First-principles data

Q: What does r²SCAN give for RhLiZnGa in Pm (remark: doubtful: the cell may not be fully relaxed)?
A: The maximum distance from Rh to its first-shell neighbors is 3.269 Å.

Task: estimate the r²SCAN result for Pd5Co2SiGe3 in P3m1 (same cell size and shape as Ni5Co2SiGe3).
Answer: theoretical E_g 0.00 eV

Q: What does r²SCAN+D3(BJ) give for Tl2O in R-3m (+1.5% uniaxial strain along [11-20])?
A: The theoretical E_g (direct) is 0.871 eV.

Task: estimate the PET-OMat-S (machine-learned potential) result for LiYbAg2P2 in P-3m1.
Answer: shear modulus (VRH average) 30.91 GPa, E_VRH 82.04 GPa, elastic modulus C11 165.0 GPa, elastic modulus C12 66.02 GPa, elastic modulus C13 40.60 GPa and elastic modulus C33 109.9 GPa

Q: What does r²SCAN give for Mg2Ta2O7 in C2/m?
A: The V/N is 13.5 Å3/atom.

Q: What does r²SCAN give for YSe in Fm-3m (same cell size and shape as YS)?
A: The elastic modulus C44 is 18.68 GPa and the Poisson's ratio ν_H in the Hill approximation is 0.336.

Q: What does r²SCAN0 give for Cu6V2S4TeSe3 in Cm (biaxially strained by +0.5% in the (001) plane)?
A: The theoretical E_g is 2.44 eV.

Task: estimate the r²SCAN result for BaYSi4 in P6/mmm.
Answer: V/N 22.0 Å3/atom

Q: What does PET-OMat-S (machine-learned potential) give for TlSe-type InGaSe2 in I4/mcm?
A: The V/N is 26.8 Å3/atom.

Q: What does PBEsol+D3 give for SrLiTeF in P4/nmm?
A: The bulk elastic modulus is 47 GPa.

Q: What does LAK give for TlNaBi2Ti4O12 in Amm2 (remark: doubtful: it includes the strain energy of another functional's geometry)?
A: The formation energy from the elements is -2.60 eV/atom.

Q: What does LDA give for RuO2 in P42/mnm?
A: The V/N is 10.1 Å3/atom.
Measurements on it find a volume of 10.45 Å³/atom (diffraction).

Task: estimate the PET-OMat-S (machine-learned potential) result for Zr2TiWN4 in C2/m.
Answer: lowest zone-center optical phonon frequency (negative if imaginary) -82.21 cm-1

Task: estimate the LDA result for PbSnBi2 in Fm-3m.
Answer: theoretical E_g 0.00 eV

Q: What does PBEsol give for Nb2SN in P63/mmc?
A: The bulk elastic modulus is 170 GPa.

Q: What does N12-SX give for RbLi2BrCl2 in Immm (uniaxially strained by -1.6% along [010])?
A: The theoretical E_g is 6.18 eV.

Q: What does PBEsol+DMFT give for MnFe3P4 in Pmm2?
A: The theoretical E_g is 0.00 eV.

Q: What does PET-OMat-S (machine-learned potential) give for PbRuO3 in Pnma (external pressure of 8 GPa)?
A: The V/N is 12.1 Å3/atom.

Q: What does HSE06 give for Zn2GeSn3O6 in Cm?
A: The average distance from the Zn site to its 4 nearest neighbors is 2.115 Å.

Task: estimate the RPA@r²SCAN result for HfIrSn in F-43m.
Answer: relative energy vs. the P-62m polymorph 24.37 meV atom⁻¹

Task: estimate the HSE06 result for Sn2N2Se in P6_3/mmc.
Answer: theoretical E_g 0.00 eV

Q: What does r²SCAN give for AlB2-type WB2 in P6/mmm?
A: The elastic modulus C13 is 267.2 GPa, the elastic modulus C33 is 395.9 GPa, the elastic modulus C44 is 148.9 GPa, the Poisson's ratio ν_H in the Hill approximation is 0.291, the longitudinal wave velocity of the polycrystalline aggregate is 6.524 km/s and the transverse sound velocity v_t of the polycrystalline aggregate is 3.542 km/s.

Task: estimate the HSE06 result for KNiO6I in P312 (remark: doubtful: two programs disagree under PBEsol).
Answer: cell length a 4.934 Å and maximum distance from O to its first-shell neighbors 1.871 Å

Task: estimate the HSE06 result for NdScSb in I4/mmm.
Answer: magnetic moment 1.63 μB/atom

Task: estimate the TASK result for CdPt5Pd2 in I4/mmm (under +3.6% shear between [001] and [100]).
Answer: density of states within about 0.2 eV of the Fermi energy 1.056 states/eV per atom

Task: estimate the PET-MAD-S 1.6 (machine-learned potential) result for Ge3Sn2SiN8 in Pm (remark: without LO-TO splitting).
Answer: highest optical phonon frequency at Γ 919 cm-1

Task: estimate the LDA result for CaGeTe2 in Fd-3m.
Answer: V/N 27.9 Å3/atom

Q: What does WC give for TaMoN2 in Pmma (remark: doubtful: it includes the strain energy of another functional's geometry)?
A: The formation energy from the elements is -1.07 eV/atom.

Q: What does r²SCAN give for γ-ZrH in P4_2/mmc (biaxially strained by +1.6% in the (001) plane)?
A: The cell length a is 3.305 Å, the lattice constant c is 4.888 Å, the crystal density is 5.738 g/cc, the ⟨d_NN⟩ is 2.055 Å, the minimum distance from Zr to its nearest neighbors is 2.055 Å and the maximum distance from Zr to its first-shell neighbors is 2.055 Å.
When unstrained ZrH (P42/mmc) is measured, a = 3.243, c = 4.948 Å (diffraction).

Q: What does HSE06+D3 give for C6H7FO3 in P1?
A: The lattice constant c is 6.043 Å, the crystal density is 1.724 g/cc and the ⟨d_NN⟩ is 1.164 Å.
Experimentally, C6H7FO3 (P1) has a = 5.172, b = 5.281, c = 6.082 Å (150 K, X-ray diffraction, on the paper's own axes).

Task: estimate the rVV10 result for AgGaSeTe in R3m.
Answer: crystal density 5.706 g/cc, ⟨d_NN⟩ 2.620 Å, cell length a 4.075 Å, lattice constant c 46.64 Å and average distance from the Ag site to its 4 nearest neighbors 2.689 Å

Q: What does PBEsol give for NaGaAsH in P6_3mc?
A: The V/N is 18.4 Å3/atom.